DFT results

At the DFT-PBEsol level, Ge₆SSe₂Te₃ (C2/m) (remark: doubtful: the gap is so narrow that the bands may be crossed or inverted) shows a computed minimum direct band gap of 0.085 eV.

According to HSE06@PBE, SnPbZr2O6 (Pmm2) (+1.5% uniaxial strain along [010], other dimensions held) has a computed minimum direct band gap of 2.682 eV.

At the hybrid DFT (HSE06) level, Ca₂ZrTiO₆ (Fm3̄m) shows a computed minimum direct band gap of 4.021 eV.

Experiment gives SnO2 (P42/mnm) a band gap of 3.6 eV (n-type). At the GW (G₀W₀@PBE) level, SnO₂ (P6₂22) shows a computed minimum direct band gap of 4.013 eV.

According to HSE06@PBE, Ga₅AlAs₆ (P3m1) ((0001) biaxial strain, ε = -2.4%) has a computed minimum direct band gap of 1.591 eV.

As measured, GaTe0.5Se0.5 (alloy, monoclinic, C2/m) has a band gap of 1.8 eV (nanostructure, photoluminescence). At the r²SCAN+D4 level, Ga2TeSe (P3m1) shows a computed minimum direct band gap of 0.472 eV.

At the HSEsol level, In₂AuCl₃ (P3̄m1) shows a computed minimum direct band gap of 1.866 eV.

At the GW (G₀W₀@PBEsol) level, Ca₂AlTaO₆ (I4/m) (-3% [100] uniaxial strain) shows a computed minimum direct band gap of 6.014 eV.

According to DFT-PBEsol, Na₄HgSb₂ (R3̄m) has a computed minimum direct band gap of 0.852 eV.

At the r²SCAN+D3(BJ) level, BeZnSeTe (P3m1) ((0001) biaxial strain, ε = +0.75%) shows a computed minimum direct band gap of 1.756 eV.

According to DFT-PBEsol, In₂GaAlO₆ (P6̄m2) ((0001) biaxial strain, ε = +3.6%) has a computed minimum direct band gap of 1.873 eV.

In the lab, unstrained ScN (rock-salt, Fm-3m) shows a smallest direct gap of 2.1 eV. According to hybrid DFT (HSE06), rock-salt ScN (Fm-3m) (+1% uniaxial strain along [001]) (remark: doubtful: the step to a band edge, which was taken from another method's bands, may not hold here) has a computed minimum direct band gap of 2.016 eV.

At the DFT-PBE level, Ti₃SnS₈ (P4̄m2) (at 20 GPa) (remark: doubtful: the gap is so narrow that the bands may be crossed or inverted) shows a computed minimum direct band gap of 0.025 eV.

Experiment gives unstrained ZnTe (F-43m) a band gap of 2.39 eV (2 K). At the GW (G₀W₀@PBEsol) level, sphalerite ZnTe ((001) biaxial strain, ε = +1%) shows a computed minimum direct band gap of 2.128 eV.

According to hybrid DFT (HSE06), AlBN2 (P-6m2) has a computed minimum direct band gap of 3.817 eV.

At the DFT (LDA) level, Y₂Sc₂Al₃N₇ (R3̄m) ((0001)-plane biaxial strain: +3.6%, cell clamped out of plane) shows a computed minimum direct band gap of 1.359 eV.

According to DFT (LDA), LiSbO₂ (P3m1) (at 2 GPa) (remark: doubtful) has a computed minimum direct band gap of 0.510 eV.

As measured, unstrained H2 (solid, P63/mmc) has an optical gap of 11.1 eV (solid hydrogen, absorption edge, approximate). At the r²SCAN+D3(BJ) level, H (I4/mmm) (+2.4% [001] uniaxial strain) (remark: doubtful: it relaxed to a cell whose proportions differ from the given one's by over 8%) shows a computed minimum direct band gap of 9.968 eV.

At the PBE+D3(BJ) level, Mo₄S₇Se (P3m1) ((0001) biaxial strain, ε = -4.5%) shows a computed minimum direct band gap of 1.391 eV.

In the lab, AlP (zincblende, F-43m) shows a smallest direct gap of 3.63 eV (at zone centre, extrapolated to 0 K). At the HSE06+D3(BJ) level, wurtzite AlP shows a computed minimum direct band gap of 3.248 eV.

At the PBE0@PBE level, CaZnO₂ (P3m1) shows a computed minimum direct band gap of 4.795 eV.

At the PBE0 level, YScSi₂O₇ (C2) ((010)-plane biaxial strain: +3%, cell clamped out of plane) shows a computed minimum direct band gap of 7.357 eV.

At the DFT-PBE level, Ge₂SiN₄ (Imma) shows a computed minimum direct band gap of 2.437 eV.

According to DFT-PBE, Sr2OCl2 (Cmmm) (at 3 GPa) has a computed minimum direct band gap of 3.809 eV.